Calculated properties

| Crystal | Symmetry | System | Method | Atomic volume [Å3/atom] | measured |
|---|---|---|---|---|---|
| NbPd4 | I4/m | -0.5% biaxial strain in the (001) plane | AM05 | 14.8 | - |
| LaZnAs | P63/mmc | - | optPBE-vdW | 23.3 | - |
| MgInF6 | Fm-3m | - | LDA | 15.7 | - |
| rhombohedral ordered Sn₀.₄Si₀.₁Ge₀.₅ | R3m, #160 | - | PBEsol | 27.1 | - |
| hexagonal Co9 Ir1 Ni2 | P6̄2m, #189 | - | r2SCAN+rVV10 | 10.9 | - |
| In2O3 | P63/mmc | at 4 GPa | TPSS | 13.4 | In2O3 (R-3c) at ambient pressure: volume 12.61 Å³/atom (diffraction) |
| monoclinic Mg1 Ni2 O3 | C2/m, #12 | - | PET-OMat-S (machine-learned potential) | 9.5 | - |
| trigonal Al6 As2 P1 Sb3 | P3m1, #156 | -0.75% (0001) biaxial strain | PBEsol | 25.3 | - |
| tetragonal Ag2 Pb1 Se2 | I4/mmm, #139 | - | PBEsol | 22.2 | - |
| hexagonal Ga1 O1 | P6₃mc, #186 | - | SCAN | 13.3 | - |
| orthorhombic As1 In4 N3 | Pmm2, #25 | - | PBEsol | 18.0 | - |
| tetragonal Fe4 Si3 Ti1 | P4/mmm, #123 | - | HISS | 10.3 | - |
| orthorhombic Ge1 O4 Zr1 | Cmmm, #65 | at 2 gigapascals | vdW-DF-cx | 11.3 | Ge1 O4 Zr1 (I41/a) at ambient pressure: volume 10.41 Å³/atom (diffraction) |
| TaNbCo4Al6 | I4/mmm | -0.5% biaxial strain in the (100) plane | BEEF-vdW | 13.2 | - |
| Mg3Zn3S2Te3Se | Cm | -2% uniaxial strain along [010] | PBEsol | 25.8 | - |
| tetragonal Fe1 Ga1 Ge1 | P4/nmm, #129 | - | r2SCAN | 14.1 | - |